Computed values

We ran LDA (VWN) on hexagonal close-packed Ti and found that its calculated band gap is 0.00 eV. Experimentally, it has a band gap of 0 eV (a metal, no gap).

When Al2S3 (space group R-3c) is calculated with optB86b-vdW, the calculated band gap is 2.49 eV. Experiment gives Al2S3 (P61) a band gap of 4.1 eV.

When a 2D sheet of InGaSe2 (space group Pm, no. 6) (N = 2 layers) is calculated with HSE06@PBE, the calculated band gap is 1.82 eV.

We ran GGA-PBEsol on Mg2Cd2ZnS3Se2 (space group P1) and found that its calculated band gap is 1.48 eV.

We ran GGA-PBE on a (11-20)-oriented BaCaGa4P4 surface (space group P-3m1, no. 164) (t_film = 3.9 Å) and found that its calculated band gap is 0.72 eV.

We ran WC on a (001)-oriented scheelite ZrGeO4 surface (t_film = 5.3 Å) and found that its calculated band gap is 3.65 eV.

When CrFeTe2 (space group Imm2, no. 44) is calculated with GGA-PBE, the calculated band gap is 0.00 eV.

When HfSiO4 (space group Cmmm, no. 65) is calculated with HSE03, the calculated band gap is 3.12 eV. Experimentally, HfSiO4 (amorphous) has a band gap of 6.0 eV.